Compound & Space group & System & Functional & Remark & Result & observed \\
\hline
Ba2CaS3 & P-3m1 & - & vdW-DF-cx & - & bulk modulus B 50 GPa & - \\
As$_{2}$BGa$_{2}$P & Imm2, No. 44 & +3% equibiaxial strain in (001), other strain components zero & DFT-r2SCAN & - & electron effective mass 0.28 m_e & - \\
Ag2Cd2InGa & Pm & +1.2% biaxial strain in the (001) plane & DFT-HSE06 & doubtful: it relaxed to a cell whose proportions differ from the given one's by over 8% & electronic density of states near the Fermi level (within about 0.2 eV) 0.290 states/eV per atom; energy difference ΔE with respect to the unstrained lattice 1.991 meV atom⁻¹; average in-plane stress (σ$_{xx}$ + σ$_{yy}$)/2 (tensile > 0) 1.229 GPa & - \\
SeSnTeTl$_{2}$ & P2$_{1}$/m, No. 11 & - & DFT-PBEsol & - & electron effective mass 0.18 m_e & - \\
CaZn & Pm-3m & - & DFT-PBEsol & - & average volume per atom 24 Å3/atom & - \\
Cr$_{5}$CsSe$_{8}$ & C2/m, No. 12 & - & DFT-PBEsol & - & highest spin moment of any atom 2.957 μ_B & - \\
CaFe$_{2}$Si$_{2}$ & I4/mmm, No. 139 & -3% strain along the [001] axis, no transverse cell relaxation & SOGGA11 & - & net magnetization 0.0 μB per atom & - \\
Sn$_{2}$Ta & Fddd, No. 70 & - & DFT-HSE06 & - & average volume per atom 22 Å3/atom & volume = 22.04 Å³/atom (diffraction) \\
vacancy-ordered double perovskite cesium tellurium bromide & - & - & DD-PBE0 & - & calculated smallest direct gap 3.680 eV & - \\
NbO$_{4}$Tl & P2/c, No. 13 & - & DFT-HSE06 & doubtful & hole conductivity effective mass (directional harmonic mean) 1.386 m_e & - \\
AsBiGa$_{2}$Sn$_{4}$ & Aem2, No. 39 & +3.6% equibiaxial strain in (001), other strain components zero & DFT-PBEsol & - & electronic density of states near the Fermi level (within about 0.4 eV) 0.206 states/eV per atom; energy difference ΔE with respect to the unstrained lattice 22.29 meV atom⁻¹; average in-plane stress (σ$_{xx}$ + σ$_{yy}$)/2 (tensile > 0) 2.919 GPa & - \\
Hf$_{3}$S & P6$_{3}$22, No. 182 & - & DFT-r2SCAN & - & bulk modulus B 132 GPa & - \\
Al$_{4}$MnPd$_{2}$ & R-3m, No. 166 & constrained to the MnNi$_{2}$Al$_{4}$ lattice & DFT-HSE06 & - & net magnetization 0.5 μB per atom & - \\
sodium aluminum tungstate & P-3m1, No. 164 & - & DFT-r2SCAN & - & average volume per atom 14 Å3/atom & - \\
Nb2Cu3 & I4/mmm & - & PET-OMat-S (machine-learned potential) & - & elastic stiffness coefficient c$_{11}$ 140.9 GPa; elastic stiffness coefficient c$_{12}$ 179.4 GPa; elastic stiffness coefficient c$_{13}$ 142.4 GPa; elastic stiffness coefficient c$_{33}$ 202.8 GPa; elastic stiffness coefficient c$_{44}$ 67.13 GPa & - \\
C$_{18}$H$_{12}$F$_{4}$ & P-1, No. 2 & -2% axial strain in the [010] direction & HSE06+D3 & - & a-axis length 6.748 Å; unit-cell parameter b 7.148 Å; lattice parameter c 7.691 Å; volumetric mass density 1.467 g/cm³; mean nearest-neighbour distance 1.165 Å; shortest C–neighbor distance in the first coordination shell 1.080 Å & C18H12F4 (P-1): a = 6.752, b = 7.414, c = 7.515 Å (single crystal, 183 K, single-crystal X-ray diffraction, on the paper's own axes) \\
C20H10N2 & P-1 & - & DD-RSH-CAM & - & calculated band gap E$_{g}$ 2.2 eV & - \\
BaCuSb & P63/mmc & - & DFT-PBEsol & - & E$_{f}$ -0.7 eV/atom & - \\
Cu$_{3}$LaO$_{4}$ & Pm-3n, No. 223 & 12 GPa & DFT-HSE06 & - & electronic density of states near the Fermi level (within about 0.4 eV) 0.293 states/eV per atom & - \\
AgCu$_{2}$Pd & P4/mmm, No. 123 & - & DFT-r2SCAN & without LO-TO splitting & highest phonon wavenumber at q = 0 (without LO–TO splitting) 219 cm^-1 & - \\
AlFe$_{2}$Sc$_{2}$ & Immm, No. 71 & - & PET-OMat-S (machine-learned potential) & - & lowest zone-center optical phonon frequency (negative if imaginary) 170.9 cm^-1 & - \\
tungsten diboride & R-3m, No. 166 & - & DFT-r2SCAN & - & E$_{f}$ -0.3 eV/atom & - \\
Ni$_{4}$S$_{4}$Ti & I-42m, No. 121 & - & SevenNet-l3i5 (machine-learned potential) & - & E$_{f}$ -0.6 eV/atom & - \\
S$_{3}$Se$_{2}$TeTi$_{3}$ & P3m1, No. 156 & - & r²SCAN+D3(BJ) & - & E$_{f}$ -1.2 eV/atom & - \\
GeILaZn & R-3m, No. 166 & - & vdW-DF-C09 & doubtful: it includes the strain energy of another functional's geometry & E$_{f}$ -1.1 eV/atom & - \\
Pb$_{4}$SSnTe$_{4}$ & R-3m, No. 166 & - & DFT-PBEsol & - & E$_{f}$ -0.4 eV/atom & - \\
Co7MnNi2 & P3m1 & - & MACE-MPA-0 (machine-learned potential) & - & lowest zone-center optical phonon frequency (negative if imaginary) 46.55 cm^-1 & - \\
Al$_{3}$GaP$_{2}$Sb$_{2}$ & Amm2, No. 38 & - & DFT-PBEsol & - & calculated smallest direct gap 0.418 eV & - \\
Cu3Mo13 & Amm2 & - & DFT-r2SCAN & - & electronic density of states near the Fermi level (within about 0.4 eV) 0.769 states/eV per atom & - \\
Nb$_{2}$PtV$_{2}$ & Cm, No. 8 & - & AM05 & doubtful: it includes the strain energy of another functional's geometry & total-energy difference E − E(ordered P2/m) -20.06 meV atom⁻¹ & - \\
SiW & P2$_{1}$3, No. 198 & +1.5% axial strain in the [111] direction & DFT-HSE06 & - & electronic density of states near the Fermi level (within about 0.2 eV) 0.395 states/eV per atom & - \\
Sc4NiPt3Cu4Sn4 & P-43m & +3% biaxial strain in the (001) plane & DFT-PBEsol & doubtful & energy difference ΔE with respect to the unstrained lattice 3.081 meV atom⁻¹ & - \\